Computed values

| Crystal | Symmetry | experiment | Theory | Remark | Result |
|---|---|---|---|---|---|
| VMoO5 | P4/n, no. 85 | ordered moment 0.41 μB (for V, 2 K, neutron powder diffraction) | r²SCAN+D3 | D3 may have made this false | spin moment of vanadium 0.61 μ_B |
| Na6Si3OS8 | P21/c, no. 14 | - | r²SCAN | - | formation enthalpy -1.38 eV atom⁻¹ |